First-principles data

PBEsol run on Na2Li2MgZnTe4 in Cm, +3.6% uniaxial strain along [010] finished: calculated direct gap E_g,dir = 0.976 eV
r2SCAN run on triclinic W2BiCuO8 in P1 finished: calculated direct gap E_g,dir = 1.319 eV [experiment: smallest direct gap = 1.95 eV (powder, optical absorption)]
GW (G0W0@r2SCAN) run on tetragonal CuCsC2 in P42/mmc finished: calculated direct gap E_g,dir = 2.951 eV
PBEsol+D3(BJ) run on monoclinic C10H16N2O3Se4 in C2/c finished: calculated direct gap E_g,dir = 2.590 eV
HSE06 run on orthorhombic Ga2MgO4 in Cmce finished: calculated direct gap E_g,dir = 3.807 eV
HSE06 run on Mg4Nb2O9 in P321, P321 order with 8% unlike pairs finished: calculated direct gap E_g,dir = 3.583 eV, relative energy vs. P-3c1 ordering = 136.3 meV atom⁻¹
DD-RSH-CAM run on rhombohedral AlLaBi2O6 in R3 finished: calculated direct gap E_g,dir = 4.689 eV, 50th-percentile optical transition energy = 8.122 eV
HLE16 run on monoclinic GaTl2Cs3O6 in C2/m, +0.75% equibiaxial strain in (010) finished: calculated direct gap E_g,dir = 1.891 eV
RS-DDH run on rhombohedral ZrBi2CaO6 in R3, under 8 GPa pressure finished: calculated direct gap E_g,dir = 4.587 eV, 50th-percentile optical transition energy = 7.903 eV
HSE06 run on rhombohedral Zr3PtS6Se2 in R-3m finished: calculated direct gap E_g,dir = 1.164 eV, harmonic average of the effective mass of holes over crystal directions = 0.515 m_e
LDA run on rhombohedral ordered Cd0.5Zn0.5S0.5Se0.5 in R3m, constrained to the MgZnSSe lattice finished: calculated direct gap E_g,dir = 1.071 eV [experiment: Cd0.5Zn0.5S0.5Se0.5 (wurtzite, P63mc): band gap = 2.43 eV (film, 300 K, optical transmission)]
HSE06 run on Te2SeSO8 in Cm, -1.6% uniaxial strain along [100] finished: calculated direct gap E_g,dir = 4.445 eV, strain energy E_s = 1.327 meV atom⁻¹, uniaxial normal stress (compression negative) = -1.313 GPa
evGW@r2SCAN run on monoclinic PdSBr in C2/m, +3% equibiaxial strain in (001) finished: calculated direct gap E_g,dir = 2.383 eV
PBE0 run on orthorhombic Al2Se3 in Imm2 finished: calculated direct gap E_g,dir = 3.211 eV [experiment: Al2Se3 (wurtzite, P63mc): band gap = 3.1 eV (298 K)]
LDA run on rhombohedral CaSrCsO6Br in R3 finished: calculated direct gap E_g,dir = 1.467 eV
HSE06+D3(BJ) run on triclinic C6H14P4O4Te2 in P-1, -1.2% equibiaxial strain in (001) finished: calculated direct gap E_g,dir = 1.216 eV, harmonic average of the effective mass of holes over crystal directions = 1.572 m_e
rVV10 run on triclinic C28H26Si2 in P-1 (remark: doubtful: the cell isn't fully relaxed) finished: calculated direct gap E_g,dir = 0.910 eV
HSE06+D3 run on rhombohedral COS in R3m, under 2 GPa pressure finished: calculated direct gap E_g,dir = 6.014 eV
optB88-vdW run on rhombohedral ScHI2 in R3m, [1-100]–[0001] shear strain: +3% finished: calculated direct gap E_g,dir = 2.476 eV
HISS run on trigonal SiSe2 in P-3m1 finished: calculated direct gap E_g,dir = 1.995 eV
HSE06 run on Sr4Ti3O10 in I4/mmm finished: calculated direct gap E_g,dir = 3.692 eV
r2SCAN+rVV10 run on orthorhombic OsC4O4 in Ibam finished: calculated direct gap E_g,dir = 2.566 eV
mTASK run on trigonal Ga3Al3P2As4 in P3m1 finished: calculated direct gap E_g,dir = 2.116 eV
rSCAN run on C40 MoSi2, (10-10) biaxial strain, ε_∥ = +1.6%, ε_⊥ = 0 finished: calculated direct gap E_g,dir = 0.656 eV
DD-PBE0 run on trigonal PbBaTeO6 in P312 finished: calculated direct gap E_g,dir = 4.173 eV
HSE06 run on Au2CdSiS3Te in Cm finished: calculated direct gap E_g,dir = 1.357 eV, harmonic average of the effective mass of holes over crystal directions = 0.427 m_e
HISS run on tetragonal tungsten bronze K0.6Li0.4NbO3 in P4/mbm finished: calculated direct gap E_g,dir = 4.308 eV [experiment: K0.6Li0.4NbO3 (P4bm): band gap = 3.2 eV (298 K)]
PBE0 run on tetragonal ordered LaAs0.5Sb0.375P0.125 in I4/mmm, +3% strain applied along the [001] axis finished: calculated direct gap E_g,dir = 0.426 eV
DD-r2SCANH run on LaH2Cl in R-3m finished: calculated direct gap E_g,dir = 4.316 eV
DSH run on orthorhombic KCO2H in Cmcm finished: calculated direct gap E_g,dir = 9.274 eV
HSE06 run on trigonal ZnCa2O3 in P-3m1 finished: calculated direct gap E_g,dir = 4.837 eV, harmonic average of the effective mass of holes over crystal directions = 0.911 m_e
DSH run on Tl2SeCl4Br2 in I4/mmm finished: calculated direct gap E_g,dir = 3.921 eV